[r2SCAN meta-GGA] Ga3RuCa2 (space group R-3m): V/N = 18.9 A^3/atom
[r2SCAN meta-GGA] Ti3Fe3Ir3InGa2 (space group Imm2): V/N = 13.7 A^3/atom
[HISS] ZnPb3Se4 (space group I-42m): V/N = 34.7 A^3/atom
[r2SCAN meta-GGA] GaSc5N6 (space group P2/m): V/N = 11.1 A^3/atom
[DFT-LDA] Al3PAsSb (space group P3m1): V/N = 23.5 A^3/atom
[rVV10] HfSe3 (space group P21/m): V/N = 24.4 A^3/atom
[AM05] V3B2 (space group P4/mbm): V/N = 9.6 A^3/atom; vs experiment: volume = 10.02 Å³/atom (diffraction)
[r2SCAN meta-GGA] Al3Au2Sr (space group P6/mmm): V/N = 20.0 A^3/atom
[DFT-LDA] Cd2Hg2SeTe3 (space group P3m1): V/N = 32.3 A^3/atom
[PET-OMat-S (machine-learned potential)] SnSiO3 (space group R-3): V/N = 14.0 A^3/atom
[GGA-PBEsol] TiGa2Al (space group I-4m2): V/N = 15.3 A^3/atom
[GGA-PBEsol] Al3IrTi (space group P3m1): V/N = 16.7 A^3/atom
[r2SCAN meta-GGA] SrCr2C2 (space group I4/mmm): V/N = 14.6 A^3/atom
[GGA-PBEsol] Ti4MgCaO8 (space group Amm2): V/N = 10.1 A^3/atom
[rVV10] LaFBr2 (space group P63/mmc), uniaxial strain ε = +1.5% along [11-20]: V/N = 27.1 A^3/atom
[OFR2] Lu3MgN (space group Pm-3m): V/N = 20.7 A^3/atom
[MACE-MPA-0 (machine-learned potential)] Al3In3PSb5 (space group P3m1): V/N = 31.3 A^3/atom
[r2SCAN meta-GGA] Ti2WMoSi4 (space group Pmm2): V/N = 14.8 A^3/atom
[HSE06+D3(BJ)] In4Sb2S3 (space group P-3m1): V/N = 23.7 A^3/atom
[AM05] CuPtBa2 (space group Amm2): V/N = 29.5 A^3/atom
[HSE06 hybrid DFT] A15 Fe (space group Pm-3n): V/N = 12.7 A^3/atom; vs experiment: Fe (Im-3m): volume = 11.78 Å³/atom (298 K, diffraction)
[HSE06 hybrid DFT] AlCo2Mn (space group Fm-3m), +1.6% (001) biaxial strain (remark: doubtful): V/N = 13.7 A^3/atom
[vdW-DF-cx] RuYNaH6 (space group F-43m): V/N = 9.4 A^3/atom
[GGA-PBEsol] In3AlAsSb3 (space group Pmm2): V/N = 31.4 A^3/atom
[rev-vdW-DF2] VYO4 (space group I41/amd): V/N = 13.4 A^3/atom; vs experiment: volume = 13.28 Å³/atom (diffraction)
[DFT-LDA] KTe (space group Pbam), -1.6% (001) biaxial strain: V/N = 31.3 A^3/atom; vs experiment: unstrained KTe (P63/mmc): volume = 42.70 Å³/atom (diffraction)
[GGA-PBEsol] Ru3TiO8 (space group Immm): V/N = 10.4 A^3/atom
[PET-OMat-S+D3(BJ) (machine-learned potential)] BiIn2SbS2 (space group Cm): V/N = 28.4 A^3/atom
[PET-OMat-S (machine-learned potential)] BaGa2Se4 (space group Cccm): V/N = 30.4 A^3/atom
[rVV10] MgOCl (space group C2/m): V/N = 15.8 A^3/atom
[MS-B86bl] CsRbCaBrI3 (space group Imm2): V/N = 51.8 A^3/atom
[r²SCAN+rVV10] Mg2HgZn2S5 (space group I-4m2), at 1.5 GPa: V/N = 21.3 A^3/atom